Within MACE-MPA-0 (machine-learned potential), LaCuSe2 [Pmma] (lattice fixed to that of LaCuS2) (remark: without LO-TO splitting) is found to have a highest-frequency Γ mode without LO–TO splitting of 304 1/cm.

Li3NbO4 [I-42m] was studied in GAM (remark: without LO-TO splitting), where its highest-frequency Γ mode without LO–TO splitting equals 779 1/cm.

SnCGeSi5 [Pmm2] (applied [001]–[010] shear of +4.5%) was studied in PBEsol (remark: without LO-TO splitting), where its highest-frequency Γ mode without LO–TO splitting equals 672 1/cm.

CuInAl3GaS8 [R3m] was studied in SevenNet-0 (machine-learned potential) (remark: without LO-TO splitting), where its highest-frequency Γ mode without LO–TO splitting equals 405 1/cm.

Within MACE-MPA-0 (machine-learned potential), Sr2AgGa [P4/mmm] (remark: without LO-TO splitting) is found to have a highest-frequency Γ mode without LO–TO splitting of 111 1/cm.

ScSbSe [P4/nmm] (+3% [001] uniaxial strain) was studied in PBEsol (remark: without LO-TO splitting), where its highest-frequency Γ mode without LO–TO splitting equals 262 1/cm.

A15 Mo3Sn [Pm-3n] (-3% biaxial strain in the (001) plane, other dimensions held) was studied in r2SCAN (remark: without LO-TO splitting), where its highest-frequency Γ mode without LO–TO splitting equals 282 1/cm.

Zn2SiO4-III [Pnma] (applied [001]–[010] shear of +4.5%) was studied in r2SCAN (remark: without LO-TO splitting), where its highest-frequency Γ mode without LO–TO splitting equals 1026 1/cm.

Au2CrO2 [P-3m1] (biaxial ε∥ = +0.5%, (0001) plane) was studied in HSE06 (remark: without LO-TO splitting), where its highest-frequency Γ mode without LO–TO splitting equals 599 1/cm.

Within r2SCAN, damiaoite (PtIn2) (biaxial ε∥ = -1.2%, (111) plane) (remark: without LO-TO splitting) is found to have a highest-frequency Γ mode without LO–TO splitting of 143 1/cm.

Within r2SCAN, CsRbPb2Br6 [Pmn21] (remark: without LO-TO splitting) is found to have a highest-frequency Γ mode without LO–TO splitting of 150 1/cm.

YZn [Cmcm] (on the lattice of YAl) was studied in PET-OMat-S (machine-learned potential) (remark: without LO-TO splitting), where its highest-frequency Γ mode without LO–TO splitting equals 166 1/cm.

Within PET-OMAD-S (machine-learned potential), ScIn2AlN4 [R-3m] (remark: without LO-TO splitting) is found to have a highest-frequency Γ mode without LO–TO splitting of 635 1/cm.

In experiments on Si0.5Ge0.5 (diamond-type random alloy, Fd-3m), the highest zone-centre phonon is 490 cm⁻¹ (film, 300 K, Raman scattering). Within r2SCAN, SiGe [R3m] (remark: without LO-TO splitting) is found to have a highest-frequency Γ mode without LO–TO splitting of 415 1/cm.

Within PBEsol, TiAgAl2 [Fm-3m] (remark: without LO-TO splitting) is found to have a highest-frequency Γ mode without LO–TO splitting of 294 1/cm.

MoSi2-type Au2Al (+1.6% [110] uniaxial strain) was studied in EAM (force field) (remark: without LO-TO splitting), where its highest-frequency Γ mode without LO–TO splitting equals 229 1/cm.

CsRbGaInO4 [P2/m] was studied in r2SCAN+D3(BJ) (remark: without LO-TO splitting), where its highest-frequency Γ mode without LO–TO splitting equals 531 1/cm.

Within r2SCAN, YCuMo2O8 [P-1] (remark: without LO-TO splitting) is found to have a highest-frequency Γ mode without LO–TO splitting of 883 1/cm.

Within r2SCAN, Sn4Pb2SeTe5 [P3m1] (remark: without LO-TO splitting) is found to have a highest-frequency Γ mode without LO–TO splitting of 137 1/cm.

Pb3SnSTe3 [R3m] was studied in PET-OMAD-S (machine-learned potential) (remark: without LO-TO splitting), where its highest-frequency Γ mode without LO–TO splitting equals 181 1/cm.

Within r2SCAN, BaRuAs [P4/nmm] (biaxial ε∥ = -1%, (001) plane) (remark: without LO-TO splitting) is found to have a highest-frequency Γ mode without LO–TO splitting of 271 1/cm.

Within SevenNet-l3i5 (machine-learned potential), Cu3Rh2Pt [P3m1] (remark: without LO-TO splitting) is found to have a highest-frequency Γ mode without LO–TO splitting of 266 1/cm.

Within SevenNet-0 (machine-learned potential), CoPt2NiSi2 [R3m] (biaxial ε∥ = -0.75%, (0001) plane) (remark: doubtful: it relaxed to a cell whose proportions differ from the given one's by over 8%; without LO-TO splitting) is found to have a highest-frequency Γ mode without LO–TO splitting of 357 1/cm.

Within PBEsol, BeAg2Br4 [I-42m] (remark: without LO-TO splitting) is found to have a highest-frequency Γ mode without LO–TO splitting of 483 1/cm.

MgPtCuTl [F-43m] was studied in optPBE-vdW (remark: without LO-TO splitting), where its highest-frequency Γ mode without LO–TO splitting equals 213 1/cm.

HgGaBr [P3m1] was studied in r2SCAN+rVV10 (remark: without LO-TO splitting), where its highest-frequency Γ mode without LO–TO splitting equals 114 1/cm.

NiGaAs [F-43m] was studied in LDA (remark: without LO-TO splitting), where its highest-frequency Γ mode without LO–TO splitting equals 208 1/cm.

Ti6N [P-31m] was studied in r2SCAN (remark: without LO-TO splitting), where its highest-frequency Γ mode without LO–TO splitting equals 552 1/cm.

Within PET-OMAD-S (machine-learned potential), Ta2WMoC4 [P3m1] (remark: without LO-TO splitting) is found to have a highest-frequency Γ mode without LO–TO splitting of 689 1/cm.

Within r2SCAN, Ba2GaVO6 [Fm-3m] (remark: without LO-TO splitting) is found to have a highest-frequency Γ mode without LO–TO splitting of 727 1/cm.

Within PBEsol, Li2SnO3 [Cmmm] (-1.2% [100] uniaxial strain) (remark: without LO-TO splitting) is found to have a highest-frequency Γ mode without LO–TO splitting of 639 1/cm.

Within PBEsol, In2BP3 [I-4m2] (remark: without LO-TO splitting) is found to have a highest-frequency Γ mode without LO–TO splitting of 603 1/cm.